Computed values

Crystal; Symmetry; System; experimental value; Theory; Remark; Result
cubic aluminum arsenide; -; As-site Ge, 1 in 27; -; PBE; -; substitution energy E_sub 1.9 eV
alpha-Sn; Fd-3m; neutral Sn vacancy, 32-atom cell; -; PBE; -; "avg. 1NN radial relaxation around the defect (+ outward, − inward) -0.585 Å; largest displacement magnitude among host-lattice atoms 0.585 Å"
PbWO4 (PWO); C2/c, no. 15; neutral W on the Pb site, 24-atom cell; -; LDA; -; "avg. 1NN radial relaxation around the defect (+ outward, − inward) -0.248 Å; largest displacement magnitude among host-lattice atoms 0.966 Å"
Li4SrSe2I2; P4/mmm, no. 123; I-site Te (4-fold site), 1 in 8; -; PBEsol; -; "unit-cell edge length a 4.703 Å; lattice parameter c 11.24 Å; average distance from the dopant site to its 4 nearest neighbors 3.286 Å; ΔV/V (per-atom volumes) -0.204 %"
bcc Fe; Im-3m; (001) surface, 21.2 Å film; -; PBE; -; total magnetic moment per atom 2.3 μ_B/atom
InGa2Al3N6; P1; neutral Ga vacancy (site 1 of 2), 24-atom cell; -; r²SCAN; -; "cell spin magnetic moment 3 μ_B; largest local magnetic moment (spin contribution) 0.521 μ_B"
Cu3Ag; P4/mmm, no. 123; Cu-site Au (site 1 of 2), under -2% of biaxial strain in the (001) plane, 4.17% Au; -; PBEsol; -; "unit-cell edge length a 3.632 Å; lattice parameter c 3.850 Å; average distance from the dopant site to its 12 nearest neighbors 2.677 Å; ΔV/V (per-atom volumes) 1.206 %"
Ti4InAlC2; P-6m2; neutral In interstitial, 32-atom cell; -; PBE; -; largest displacement magnitude among host-lattice atoms 1.006 Å
LiRuGa2; -; (110) film, about 11 Å thick, with Si for the outermost Ga; -; PBE; -; "average nearest-neighbor distance 2.533 Å; distance between the outermost atomic planes 9.146 Å; distance from a substituted site to the nearest host atom in the film 2.434 Å"
TaMo2Cu2Al6; Cm, no. 8; neutral Cu on the Al site (next to 5 Al, 3 Cu, 2 Mo and 2 Ta), 33-atom cell, from the pure elements; -; PET-MAD-S 1.6 (machine-learned potential); -; E_form 1.1 eV
CuSnO2; P4mm, no. 99; freestanding sheet, 3 layers; -; LDA+U; doubtful; vacuum work function 5.5 eV
Ga2TeSe; P3m1; sheet, 1 layer; GaTe0.5Se0.5 (alloy, monoclinic, C2/m): band gap 1.8 eV (nanostructure, photoluminescence); r²SCAN+D3(BJ); -; calculated direct band gap 1.691 eV
Ni2GeSi; P21/m; (010) surface, 3.4 Å film; -; PBE; -; vacuum work function 4.3 eV
wurtzite zinc sulphide (11-20) surface; P6_3mc, no. 186; 5.8 Å film; bulk ZnS (2H, P63mc): band gap 3.91 eV (2 K, gap at Gamma); PBE; -; calculated direct band gap 2.732 eV
Si6SnGe5; P31m, no. 157; -; -; r²SCAN; -; effective mass of electrons 0.35 m0
Cs2PtBr6 (cesium hexabromoplatinate); -; (110)-cut slab, about 8 Å thick (on the ordered crystal's own axes), with Cl for the outermost Br; -; PBE; -; E_vac − E_CBM 4.6 eV